First-principles data

Within DFT-PBE, Mg<sub>2</sub>ZnO<sub>3</sub> (#164) (uniaxial strain ∥ [0001]: -1%) is found to have a volume of 9.8 Å³/atom.
Within rev-vdW-DF2, Sc3AlN4 (Pmmm) is found to have a volume of 10.7 Å³/atom.
Within PET-OMAD-S (machine-learned potential), BiSbO<sub>4</sub> (#115) is found to have a volume of 12.7 Å³/atom. Measurements on BiSbO4 (C2/c) find a volume of 12.86 Å³/atom (293 K, diffraction).
Within DFT-PBE, Sc<sub>2</sub>O<sub>3</sub> (#148) is found to have a volume of 12.6 Å³/atom. As measured, Sc2O3 (Ia-3) has a volume of 11.89 Å³/atom (296 K, diffraction).